First-principles data

1. Y6WO12 [R-3], +3% biaxial strain in the (11-20) plane: r²SCAN c lattice constant 9.604 angstrom, theoretical density 5.688 g cm⁻³, average nearest-neighbor distance 2.106 angstrom, distance from oxygen to the closest atom in its first coordination shell 1.924 angstrom, longest O bond length in the first coordination shell 2.336 angstrom, ε$_{zz}$ (z normal to the (11$\bar{2}$0) plane) -2.465 % [measured: unstrained Y6WO12 (Fm-3m): density 6000 kg/m³; unstrained Y6WO12 (R-3): a = 9.751, c = 9.332 Å (diffraction)]